Computed values

chalcopyrite ZnGeP2 [I-42d] | DFT-r2SCAN | theoretical minimum direct band gap 1.631 eV [lab value: smallest direct gap = 2.37 eV (chalcopyrite, 300 K, A transition, pseudodirect material)]
ST12 Ge, (001)-plane biaxial strain: +1% | r²SCANh | theoretical minimum direct band gap 1.042 eV
InScSi2O7 [Imma], (001)-plane biaxial strain: -2% | DFT-HSE06 | theoretical minimum direct band gap 5.321 eV
CsAsF4 [C2] | DFT-r2SCAN | theoretical minimum direct band gap 5.236 eV
ScSeCl7 [P1], same cell size and shape as AlSeCl7 | GW (G0W0 from r²SCAN) | theoretical minimum direct band gap 5.290 eV
AgScSe2 [P-3m1], (10-10)-plane biaxial strain: +0.75% | HSE12 | theoretical minimum direct band gap 2.623 eV
IrZrLiSi [F-43m] | r²SCAN-L | theoretical minimum direct band gap 2.119 eV
WO3 [P-42_1m], uniaxial ε_[001] = -2.4%, ε_⊥ = 0 | M06-SX | theoretical minimum direct band gap 3.176 eV [lab value: unstrained WO3 (P21/c): smallest direct gap = 3.5 eV (direct optical gap, photoelectrochemical)]
CdPbF4 [P4/mmm], 20 GPa | PBEsol+D3(BJ) | theoretical minimum direct band gap 3.800 eV
ordered In0.6Al0.4P0.8Sb0.2 [R3m] | MN15 | theoretical minimum direct band gap 2.345 eV
C2F6S [P2_1/m] | DD-RSH-CAM | theoretical minimum direct band gap 9.443 eV
Ag3PS4 [Pmn2_1], -1.2% [010] uniaxial strain | GLLB-SC | theoretical minimum direct band gap 2.305 eV [lab value: unstrained Ag3PS4 (Pmn21): band gap = 2.43 eV (powder, diffuse reflectance)]
Ca4N2Se [Cmcm], 10 GPa | vdW-DF2 | theoretical minimum direct band gap 1.227 eV
C52H46O4 [P-1], 4 GPa | r²SCAN+D3(BJ) (remark: doubtful: the cell isn't fully relaxed) | theoretical minimum direct band gap 1.993 eV
SnPbMg2S4 [P2/m] | DFT (LDA) | theoretical minimum direct band gap 0.879 eV
CsKTeSe [P3m1], +2.4% uniaxial strain along [11-20] | SCAN | theoretical minimum direct band gap 1.204 eV
CaRb2Se2O8 [R-3m] | DFT-PBEsol | theoretical minimum direct band gap 3.637 eV
CuSrSeF [P4/nmm], (001)-plane biaxial strain: +0.75% | HLE17 | theoretical minimum direct band gap 2.273 eV [lab value: CuSrSeF (P4/nmm): optical gap = 2.8 eV (at an unstated temperature, by optical transmission, on a film)]
ordered Mg0.5Cd0.5S [P3m1] | evGW0@r²SCAN | theoretical minimum direct band gap 3.642 eV
ordered Sn0.25Ge0.5Si0.25Se2 [P-4], (100)-plane biaxial strain: -0.5% | HSE12 | theoretical minimum direct band gap 3.020 eV
PbTlGeO3F [P-6m2] | r²SCAN0 | theoretical minimum direct band gap 4.921 eV
Cd2AsN3 [Cmc2_1], same cell size and shape as Mg2AsN3 | DFT-HSE06 | theoretical minimum direct band gap 2.872 eV
ordered Cs0.5K0.5CuC2 [P4/mmm], (001)-plane biaxial strain: +0.5% | HSEsol | theoretical minimum direct band gap 3.057 eV
Al7Sb5As2 [R3m], (0001)-plane biaxial strain: +1% | TASK | theoretical minimum direct band gap 1.536 eV